In on the Cd site (site 6 of 6) in cadmium zinc telluride (Cd6ZnTe7) (space group #8) (16.7% In) was studied in r²SCAN, where its cell parameter a equals 15.32 Å, its b lattice parameter equals 4.623 Å, its c lattice constant equals 13.96 Å, its avg. dopant–NN distance (4 neighbors) equals 2.952 Å and its relative change in volume per atom equals 2.740 %.

Within GGA-PBEsol, Sc4AlN5 (space group I4/m) is found to have a cell parameter a of 6.948 Å, a c lattice constant of 4.429 Å, a ρ_calc of 4.301 g/cm3, an average nearest-neighbour interatomic distance of 2.155 Å and an average distance between Al and its 6 nearest neighbours of 2.157 Å.

Within PBE+D3(BJ), In2Ga2S3Te (space group Cm) is found to have a cell parameter a of 16.74 Å, a b lattice parameter of 3.851 Å, a c lattice constant of 13.31 Å, a ρ_calc of 4.603 g/cm3, an average nearest-neighbour interatomic distance of 2.460 Å and a conventional-cell β of 94.58 deg.

Within GGA-PBE, In3Ga2 intermetallic (space group #139) is found to have a cell parameter a of 3.392 Å, a c lattice constant of 20.96 Å, a ρ_calc of 6.661 g/cm3, an average nearest-neighbour interatomic distance of 3.086 Å and a shortest interatomic distance of 2.868 Å.

In the lab, NbIrSi (Pnma) shows a = 6.413, b = 3.795, c = 7.277 Å (diffraction, on the paper's own axes). Within r²SCAN, niobium iridium silicide (NbIrSi) (space group #62) is found to have a cell parameter a of 6.439 Å, a b lattice parameter of 3.790 Å, a c lattice constant of 7.287 Å, a ρ_calc of 11.70 g/cm3, an average nearest-neighbour interatomic distance of 2.495 Å and a shortest interatomic distance of 2.403 Å.

Within r²SCAN, As on the Si site in ThSiS (space group #139) (1 in 10) is found to have a cell parameter a of 3.925 Å, a c lattice constant of 17.13 Å, an avg. dopant–NN distance (8 neighbors) of 2.975 Å and a relative change in volume per atom of 0.201 %.

SrPdCdGa2 intermetallic (space group #129) was studied in GGA-PBEsol, where its cell parameter a equals 4.405 Å, its c lattice constant equals 10.90 Å, its ρ_calc equals 7.000 g/cm3, its average nearest-neighbour interatomic distance equals 2.725 Å and its shortest interatomic distance equals 2.492 Å.

Within GGA-PBEsol, Pd2Ni2SiGe3 (space group Pm) (under +3% of biaxial strain in the (001) plane (on the ordered crystal's own axes)) is found to have a cell parameter a of 5.649 Å, a b lattice parameter of 3.590 Å and a c lattice constant of 5.747 Å.

B on the C site in cubic dititanium carbide (12.5% B) was studied in GGA-PBE, where its cell parameter a equals 8.665 Å, its avg. dopant–NN distance (6 neighbors) equals 2.163 Å and its relative change in volume per atom equals 1.015 %.

Within GGA-PBEsol, Ge on the In site (site 3 of 3) in PtHgIn intermetallic (space group #156) (1 in 12) is found to have a cell parameter a of 4.517 Å, a c lattice constant of 10.88 Å, an avg. dopant–NN distance (4 neighbors) of 2.575 Å and a relative change in volume per atom of -0.814 %.

Within GGA-PBEsol, Bi substituting for Ge (site 3 of 3) in SnGe3Si2N8 (space group Pm) (1 in 6) is found to have a cell parameter a of 7.894 Å, a b lattice parameter of 3.126 Å, a c lattice constant of 7.898 Å, an avg. dopant–NN distance (4 neighbors) of 2.161 Å and a relative change in volume per atom of 2.708 %.

In the lab, Ag2O (Pn-3m) shows a = 4.74 Å (C3 (cuprite type), diffraction) and a density of 7.22 g/cm³ (cubic, 298 K). cubic disilver oxide was studied in LDA, where its cell parameter a equals 4.637 Å, its ρ_calc equals 7.719 g/cm3, its average nearest-neighbour interatomic distance equals 2.008 Å and its shortest interatomic distance equals 2.008 Å.

Al on the Si site (site 1 of 2) in Sn2Si3Ge5 (space group #119) (1 in 9) was studied in GGA-PBEsol, where its cell parameter a equals 4.079 Å, its c lattice constant equals 29.11 Å, its avg. dopant–NN distance (4 neighbors) equals 2.484 Å and its relative change in volume per atom equals 0.702 %.

Within GGA-PBE, InHF2 (space group #123) is found to have a cell parameter a of 4.270 Å and a c lattice constant of 3.704 Å.

Nb substituting for Zr in BaSrZr2O6 (space group I-42m) (1 in 8) was studied in r²SCAN, where its cell parameter a equals 5.838 Å, its c lattice constant equals 8.383 Å, its avg. dopant–NN distance (6 neighbors) equals 2.040 Å and its relative change in volume per atom equals -0.698 %.

Ga on the Si site in HfSiC2 (space group #160) (1 in 7) was studied in GGA-PBEsol, where its cell parameter a equals 3.316 Å, its c lattice constant equals 16.66 Å and its relative change in volume per atom equals 1.306 %.

Ag3Zn2 intermetallic (space group #166) was studied in GGA-PBE, where its cell parameter a equals 2.906 Å and its c lattice constant equals 34.45 Å.

Cu on the Zn site (site 1 of 3) in beryllium cadmium zinc telluride (BeCd4Zn3Te8) (space group #6) (1 in 6) was studied in LDA, where its cell parameter a equals 7.489 Å, its b lattice parameter equals 4.280 Å, its c lattice constant equals 14.32 Å, its avg. dopant–NN distance (4 neighbors) equals 2.529 Å and its relative change in volume per atom equals -1.219 %.

Ga2AlN2As (space group #156) was studied in GGA-PBEsol, where its cell parameter a equals 3.349 Å and its c lattice constant equals 8.733 Å.

yttrium scandium indium nitride (YScIn2N4) (space group #6) was studied in GGA-PBEsol, where its cell parameter a equals 5.700 Å, its b lattice parameter equals 3.324 Å, its c lattice constant equals 10.85 Å and its conventional-cell β equals 99.50 deg.

Cd on the Ga site (site 1 of 2) in defect chalcopyrite zinc gallium telluride (space group #82) (1 in 10) was studied in GGA-PBE, where its cell parameter a equals 6.081 Å, its c lattice constant equals 12.04 Å, its avg. dopant–NN distance (4 neighbors) equals 2.831 Å and its relative change in volume per atom equals 0.618 %.

Within r²SCAN, Sn on the As site (4-fold site) in yttrium copper arsenide (YCuAs2) (space group #129) (1 in 16) is found to have a cell parameter a of 3.923 Å, a c lattice constant of 9.882 Å, an avg. dopant–NN distance (4 neighbors) of 2.593 Å and a relative change in volume per atom of 1.528 %.

Within GGA-PBE, TaSiC2 (space group #156) is found to have a cell parameter a of 3.217 Å and a c lattice constant of 16.66 Å.

Within GGA-PBE, Ti on the Sc site in cryolite-type Na3ScCl6 (1 in 4) is found to have a cell parameter a of 6.775 Å, a b lattice parameter of 7.191 Å, a c lattice constant of 12.10 Å, an avg. dopant–NN distance (6 neighbors) of 2.449 Å and a relative change in volume per atom of -0.641 %.